DFT results

cobalt dihydroxide (space group P-3m1, No. 164) by DFT-r2SCAN -> volume 8.0 Å³ per atom
BaBi2S4 (space group R-3m, No. 166) by r2SCAN+rVV10 -> volume 27.8 Å³ per atom
Au3InCl6 (space group R-3, No. 148) by HSEsol -> volume 30.1 Å³ per atom
NbCoP (space group P63/mmc, No. 194) by DFT-r2SCAN -> volume 13.3 Å³ per atom
LaY2GaO6 (space group Cc) by DFT-r2SCAN -> volume 14.1 Å³ per atom
Dion–Jacobson layered perovskite CsCa2Nb3O10 (space group P4/mmm, No. 123) by DFT-r2SCAN -> volume 14.6 Å³ per atom
Ba2LuOsO6 (space group Fm-3m, No. 225) by DFT-r2SCAN -> volume 14.3 Å³ per atom
CeNi2B2 (space group I4/mmm) by DFT-r2SCAN -> volume 12.6 Å³ per atom
stannite CZGeSe by DFT-r2SCAN -> volume 21.8 Å³ per atom; vs expt.: volume = 21.73 Å³/atom (diffraction)
BaFeNiAs2 (space group I-4m2, No. 119) by DFT-r2SCAN -> volume 20.6 Å³ per atom
LiAgGa2S4 (space group I-4, No. 82) by DFT-r2SCAN -> volume 20.8 Å³ per atom
ScCrF5 (space group C2/c) by r2SCAN+U+rVV10 -> volume 14.5 Å³ per atom
Zr5In3Ga (space group P63/mcm, No. 193) by DFT-r2SCAN -> volume 21.7 Å³ per atom
La2Sb (space group I4/mmm, No. 139) by r2SCAN+rVV10 -> volume 32.5 Å³ per atom; vs expt.: volume = 32.32 Å³/atom (diffraction)
K2Se2 (space group P-62m) by DFT-r2SCAN -> volume 34.8 Å³ per atom
LuCo3Be2 (space group P6/mmm, No. 191) by DFT-r2SCAN -> volume 12.1 Å³ per atom
ErPt2Sn (space group P63/mmc, No. 194) by DFT-r2SCAN -> volume 19.8 Å³ per atom; vs expt.: volume = 19.58 Å³/atom (diffraction)
manganous oxide (space group P63/mmc, No. 194) by PBE+U -> volume 11.5 Å³ per atom; vs expt.: MnO (Fm-3m): volume = 10.96 Å³/atom (diffraction)
KLiTiF6 (space group Cmcm, No. 63) by r2SCAN+U -> volume 13.9 Å³ per atom
AuInSe2 (space group Ibam, No. 72) by r2SCAN+rVV10 -> volume 26.4 Å³ per atom
RbLi2P (space group Pmmn) by LAK -> volume 23.1 Å³ per atom
Ca4FeO5 (space group I4/mmm, No. 139) by r2SCAN+U -> volume 13.1 Å³ per atom
CaMn2B6 (space group Immm) by DFT-r2SCAN -> volume 9.2 Å³ per atom
Cs4BaMnSe4 (space group I-4) by DFT-PBE -> volume 41.4 Å³ per atom